Relaxed structures from a DFT study of 2H-MoS2 (P63/mmc) with F on 6.25% of the S sites (2.3×10²¹ cm⁻³); bulk layered crystal, periodic array of neutral dopants, at the undoped r2SCAN+rVV10 lattice

They can include metastable forms, forms that only their symmetry keeps from distorting, and reference structures, such as a clean host or a free molecule. Many lattices were held, and may come from another functional.

A doped cell (1 F, 8 Mo and 15 S atoms, net moment 1 μB), relaxed in r2SCAN+rVV10 on the undoped crystal's lattice:
24
Lattice="3.1732 -5.4962 0 -3.1732 -5.4962 0 0 0 -12.4361" pbc="T T T"
S 0.001 -7.327 -10.867
S -1.586 -4.581 -10.868
S 1.586 -4.581 -10.867
S -0.001 -1.831 -10.866
Mo 0 -9.16 -9.311
Mo -1.586 -6.412 -9.308
Mo 1.586 -6.412 -9.306
Mo 0 -3.664 -9.308
S -1.59 -4.578 -7.751
S -0.001 -7.332 -7.749
S 1.589 -4.578 -7.749
S 0.001 -1.832 -7.75
S -1.608 -6.375 -4.67
S 1.59 -6.414 -4.683
S -0.043 -3.664 -4.67
F -0.25 -9.016 -4.488
Mo -0.015 -7.344 -3.146
Mo 1.593 -4.559 -3.146
Mo 0.001 -1.833 -3.121
Mo -1.525 -4.616 -3.034
S 0.024 -9.174 -1.594
S 1.557 -6.395 -1.599
S -1.547 -6.455 -1.538
S 0.057 -3.677 -1.538

A doped cell (Mo8S15F, net moment 1 μB), relaxed in r2SCAN+rVV10 on the undoped crystal's lattice:
{"group": "P3m1", "cell": {"a": 6.346, "c": 12.436}, "sites": [["F", "1b", "1/3", "2/3", 0.3561], ["Mo", "1a", 0, 0, 0.2499], ["Mo", "1b", "1/3", "2/3", 0.7491], ["Mo", "3d", 0.3334, 0.1667, 0.7489], ["Mo", "3d", 0.5009, 0.0018, 0.2501], ["S", "1a", 0, 0, 0.6236], ["S", "1a", 0, 0, 0.8742], ["S", "1b", "1/3", "2/3", 0.1266], ["S", "3d", 0.0005, 0.5003, 0.6236], ["S", "3d", 0.3322, 0.1661, 0.3757], ["S", "3d", 0.3389, 0.1694, 0.1256], ["S", "3d", 0.5001, 0.0001, 0.8743]]}
